Al1 Bi1 Pd6 in Amm2, orthorhombic
functional: OFR2
calculated band gap: 0.0 eV

Ge6 Sn1 Te8 in R-3, rhombohedral
functional: r2SCAN0
calculated band gap: 0.9 eV

Ba5 O14 Sr1 Ti4 in Amm2, orthorhombic, +1% [001] uniaxial strain
functional: HSE06
calculated band gap: 3.4 eV

Fe1 Hf1 Si1 in P4/nmm, tetragonal
functional: optB88-vdW
calculated band gap: 0.0 eV

Pd2ScTe3 in P-3m1
functional: HSE06
calculated band gap: 0.0 eV

Co2 Ni1 Ta1 in I-4m2, tetragonal
functional: PBEsol+DMFT
calculated band gap: 0.0 eV

Mg2 Pb1 Se4 Zn1 in Pm, monoclinic
functional: r²SCAN
calculated band gap: 1.2 eV

Cl4 Ge2 H2 in P2_1/c, monoclinic
functional: GW (G₀W₀@r2SCAN)
calculated band gap: 7.0 eV

C13H10N4S5 in C2
functional: rVV10
calculated band gap: 0.5 eV

Ca1 Hf1 N2 in Imma, orthorhombic, P-1 ordered phase
functional: HLE17
calculated band gap: 0.0 eV

In3GaP3Sb in Cm
functional: r²SCAN
calculated band gap: 0.0 eV

Al2 Ga6 S3 Se5 in P3m1, trigonal, under biaxial strain of +3% in the (0001) plane, other dimensions fixed
functional: HSE06+D3
calculated band gap: 1.8 eV

C4 Cr1 Hf1 Nb2 in C2/m, monoclinic
functional: PBEsol+DMFT
calculated band gap: 0.0 eV

Ag1 Pt8 in I4/mmm, tetragonal, using the Fe8Ag cell parameters
functional: PBEsol
calculated band gap: 0.0 eV

Ag1 Cu1 F2 S2 Sr2 in P-4m2, tetragonal
functional: B1WC
calculated band gap: 2.4 eV

Au1 C2 Ge1 Mo4 in P-6m2, hexagonal, -0.8% [11-20] uniaxial strain
functional: PBEsol
calculated band gap: 0.0 eV

B4 Ir5 Lu2 in Fmmm, orthorhombic
functional: HSE06
calculated band gap: 0.0 eV

Zn6S2Te3Se in P1, at 2 GPa
functional: r2SCANh
calculated band gap: 2.4 eV

Ag1 O4 Ta1 Zn1 in I-4, tetragonal
functional: HSE06
calculated band gap: 3.6 eV

O4 Pt1 Si2 in P2_1/c, monoclinic
functional: evGW@r2SCAN
calculated band gap: 3.0 eV

Hf3VRh4 in I4/mmm
functional: HISS
calculated band gap: 0.0 eV

Si2H2Cl4 in P21/c, at 4 GPa
functional: HISS
calculated band gap: 6.2 eV

CS2 in Cmce, at 4 GPa
functional: HISS
calculated band gap: 3.3 eV

Ge1 Li1 P1 in P6_3mc, hexagonal
functional: HSE06
calculated band gap: 0.8 eV

C2H12Ga2N2 in P21/c, +0.75% shear strain between [001] and [010]
functional: LDA
calculated band gap: 4.6 eV

SiF4 in C2/c
functional: PBEsol+D3(BJ)
calculated band gap: 7.9 eV

In1 Lu1 O3 in Cmc2_1, orthorhombic
functional: rev-vdW-DF2
calculated band gap: 1.2 eV

Ca2 Cd1 Co3 in R-3m, rhombohedral, uud spin arrangement
functional: r²SCAN
calculated band gap: 0.0 eV

Ge4SSe3 in Pm, +1% uniaxial strain along [010]
functional: GW (G₀W₀@PBE)
calculated band gap: 1.3 eV
measured: GeS0.25Se0.75 (alloy, Pnma): band gap = 1.27 eV (nanostructure, diffuse reflectance)

SrHfO3 (strontium hafnium oxide) in Cmcm, orthorhombic, +1% [100] uniaxial strain
functional: PBEsol
calculated band gap: 3.5 eV
measured: unstrained SrHfO3 (cubic perovskite, Pm-3m): band gap = 6.1 eV

Pt3TeS3Se2 in P3m1, -3% biaxial strain in the (0001) plane
functional: HSE06+D3(BJ)
remark: doubtful
calculated band gap: 0.4 eV

Fe1 Hf1 Ni1 Si2 in Cccm, orthorhombic
functional: r²SCAN
calculated band gap: 0.0 eV